Q: What does r2SCAN give for Mg3Y3PtCu2 [P-62m] (at 4 GPa)?
A: The calculated band gap is 0.00 eV.

Q: What does HSE06 give for TiSe2 [P42/mnm, #136]?
A: The calculated band gap is 0.00 eV.
Experiment gives TiSe2 (1T, normal state (1x1x1), P-3m1) a band gap of 0.08 eV (300 K, ARPES).

Q: What does r2SCAN give for Cd3MgSSe3 [P3m1, #156]?
A: The calculated band gap is 1.44 eV.

Q: What does LDA give for Mn6ZnSnN2 [P4/mmm, #123]?
A: The calculated band gap is 0.00 eV.

Q: What does HSE06 give for PbZn4S2Te3 [Cm] (on the lattice of CdZn4S2Te3)?
A: The calculated band gap is 2.02 eV.

Task: estimate the optB88-vdW result for C7H6N4Te [P-1, #2].
Answer: calculated band gap 1.51 eV

Q: What does HSE06 give for Rb2SrCdSb2 [P-4m2, #115] (at the lattice parameters of Rb2SrCdAs2)?
A: The calculated band gap is 1.49 eV.

Task: estimate the HSE06 result for Ti3IrN [Pm-3m].
Answer: calculated band gap 0.00 eV

Q: What does MN12-SX give for ScPtCo2 [P4/mmm, #123]?
A: The calculated band gap is 0.00 eV.

Task: estimate the HSE06 result for Fe2BiSbO8 [Immm].
Answer: calculated band gap 2.06 eV

Task: estimate the LDA result for RuCu3Al4 [P4/mmm, #123].
Answer: calculated band gap 0.00 eV

Task: estimate the HSE06 result for Rh3AgCu2Al2 [Pmmm] (+1.6% uniaxial strain along [010]).
Answer: calculated band gap 0.00 eV

Q: What does MS-B86bl give for IrMoO5 [Amm2, #38] (P = 8 GPa)?
A: The calculated band gap is 0.00 eV.

Q: What does SOGGA give for Ca2MgHgBi4 [I-4m2]?
A: The calculated band gap is 0.00 eV.

Task: estimate the HSE06+D3 result for C20H17ClN2O4 [P1, #1] (P = 2 GPa).
Answer: calculated band gap 4.15 eV

Task: estimate the r²SCAN+D3(BJ) result for C4H3BrN2 [P21/c, #14].
Answer: calculated band gap 3.35 eV